* Au6Al [#148], at 15 GPa: r²SCAN cell length a 11.67 Å, cell length c 2.836 Å, theoretical density 18.01 g/cc, average nearest-neighbor distance 2.581 Å, minimum first-shell coordination distance d_min of Au 2.581 Å, longest Au–X distance (X = first-shell neighbor) 2.911 Å
* hexagonal diamond Si: r²SCAN cell length a 3.832 Å, cell length c 6.342 Å, theoretical density 2.313 g/cc, average nearest-neighbor distance 2.353 Å, minimum first-shell coordination distance d_min of Si 2.353 Å, longest Si–X distance (X = first-shell neighbor) 2.371 Å [expt.: a = 3.8, c = 6.28 Å (Si(IV), hexagonal hP4, 293 K, metastable phase); Si (cubic, Fd-3m): density 2.33 g/cm³ (298 K)]
* bcc Cr, +0.5% biaxial strain in the (001) plane: TPSS average volume per atom 11.3 Å^3/atom [expt.: unstrained Cr (Im-3m): volume 11.99 Å³/atom (diffraction)]
* CaGe4O9 [#5]: r²SCAN (remark: doubtful) harmonic mean of the directional hole effective masses 4.925 m_0
* ScZrP2 [#74]: r²SCAN average DOS within approximately ±0.4 eV of the Fermi level 0.336 states/eV per atom, ΔE relative to the R-3m configuration -0.071 meV atom⁻¹
* TaTi3C2Ge2 [Pmm2], +1.6% uniaxial strain along [001]: GGA-PBEsol (remark: doubtful: the average over energy may be far from the value at the Fermi level itself, and can even change the other way) average DOS within approximately ±0.2 eV of the Fermi level 0.588 states/eV per atom
* Y2CI2 [#164]: r2SCAN+D3(BJ) bulk modulus 37 GPa
* ScAg2O4 [I41/a], on the lattice of ScCu2O4: r²SCAN average nearest-neighbor distance 2.012 Å, average nearest-neighbor distance at the 4-coordinate Ag site 1.996 Å
* HfGaIr2 [#225], on the lattice of HfMnIr2: r²SCAN average DOS within approximately ±0.2 eV of the Fermi level 0.998 states/eV per atom, average band velocity magnitude at EF 2.722 10⁵ m/s, elastic modulus C11 49.61 GPa, elastic modulus C12 307.0 GPa, elastic modulus C44 69.57 GPa
* NiAl3 [#47], -0.8% biaxial strain in the (001) plane: r²SCAN average volume per atom 13.7 Å^3/atom
* BiO2 [#15]: GW (G0W0 from r2SCAN) calculated bandgap energy 2.39 eV [expt.: optical gap 2.0 eV (at an unstated temperature)]
* CaAu5Ga2 [#71], on the lattice of CaAu5Si2: rev-vdW-DF2 average DOS within approximately ±0.2 eV of the Fermi level 0.434 states/eV per atom
* Y5NiS4 [#87]: r²SCAN average DOS within approximately ±0.2 eV of the Fermi level 0.626 states/eV per atom, Hill-averaged shear modulus GH 49.06 GPa, aggregate Young's modulus Y (VRH) 123.6 GPa, elastic modulus C11 163.7 GPa, elastic modulus C12 58.64 GPa, elastic modulus C13 35.92 GPa
* V2Cr2Al5 [#71], +2% biaxial strain in the (001) plane: PET-OMat-S (machine-learned potential) average volume per atom 14.6 Å^3/atom
* Mo4Ir2PtAg [#25], +1.5% biaxial strain in the (001) plane: GGA-PBEsol average DOS within approximately ±0.2 eV of the Fermi level 0.585 states/eV per atom, E(ε) − E(0) 11.83 meV atom⁻¹, mean in-plane stress (negative in compression) 8.467 GPa
* CoNi2CuSn4 [#156], +1.12% shear strain between [0001] and [11-20]: GGA-PBEsol calculated bandgap energy 0.00 eV